Simulation summary

When Cd1 N2 Si1 (No. 187) is calculated with PBE+D2, the density of states N(E) averaged over approximately E_F ± 0.2 eV is 0.478 states/eV per atom and the average v_F is 3.716 10⁵ m/s.
When Ba1 Cu1 Ga1 P2 (No. 119) is calculated with rev-vdW-DF2 (remark: doubtful), the density of states N(E) averaged over approximately E_F ± 0.2 eV is 0.106 states/eV per atom.
We ran DFT (LDA) on Cu1 Ge1 In2 O6 (No. 187) (remark: doubtful) and found that its density of states N(E) averaged over approximately E_F ± 0.2 eV is 0.140 states/eV per atom and its near-E_F spin polarization is 23.48 %.
We ran DFT (LDA) on copper (Cu) (No. 225) and found that its density of states N(E) averaged over approximately E_F ± 0.2 eV is 0.286 states/eV per atom, its average v_F is 11.21 10⁵ m/s, its Hill-averaged shear modulus G_H is 62.81 GPa, its Young's modulus (Voigt–Reuss–Hill average) is 169.4 GPa, its second-order elastic constant C11 is 228.8 GPa and its second-order elastic constant C12 is 164.4 GPa. Measurements on it find a shear modulus of 46.4 GPa (fcc), a Young's modulus of 123.5 GPa (at room temperature), a C11 of 170.2 GPa (single crystal) and a C12 of 122.1 GPa (fcc).
We ran revPBE on MnMoGa2 (P21/m) and found that its density of states N(E) averaged over approximately E_F ± 0.2 eV is 0.594 states/eV per atom, its near-E_F spin polarization is -9.78 % and its max. atomic spin moment m_s is 2.666 Bohr magnetons.
We ran DFT-PBE on an isolated sheet of Mo1 Re1 Se4 and found that its density of states N(E) averaged over approximately E_F ± 0.2 eV is 0.485 states/eV per atom.
When C1 Ge1 Si2 (No. 160) (+1.6% biaxial strain parallel to (0001)) is calculated with SCAN, the density of states N(E) averaged over approximately E_F ± 0.2 eV is 0.165 states/eV per atom.
When TaNbC2 (R-3m) is calculated with WC, the density of states N(E) averaged over approximately E_F ± 0.2 eV is 0.349 states/eV per atom and the average v_F is 7.343 10⁵ m/s.
When CsCl-type ScPt is calculated with DFT-PBE, the density of states N(E) averaged over approximately E_F ± 0.2 eV is 0.595 states/eV per atom and the average v_F is 7.505 10⁵ m/s.
When Mo1 Re1 S4 (No. 187) is calculated with rev-vdW-DF2, the density of states N(E) averaged over approximately E_F ± 0.2 eV is 0.569 states/eV per atom, the near-E_F spin polarization is 11.69 % and the max. atomic spin moment m_s is 0.316 Bohr magnetons.
When Hf1 Re1 S2 Se2 (No. 156) is calculated with PBE+D3(BJ), the density of states N(E) averaged over approximately E_F ± 0.2 eV is 0.535 states/eV per atom.
We ran vdW-DF-C09 on B2 Fe1 Ni1 (No. 38) (+2% axial strain in the [010] direction) and found that its density of states N(E) averaged over approximately E_F ± 0.2 eV is 0.460 states/eV per atom, its average v_F is 2.999 10⁵ m/s, its near-E_F spin polarization is 3.61 % and its max. atomic spin moment m_s is 0.959 Bohr magnetons.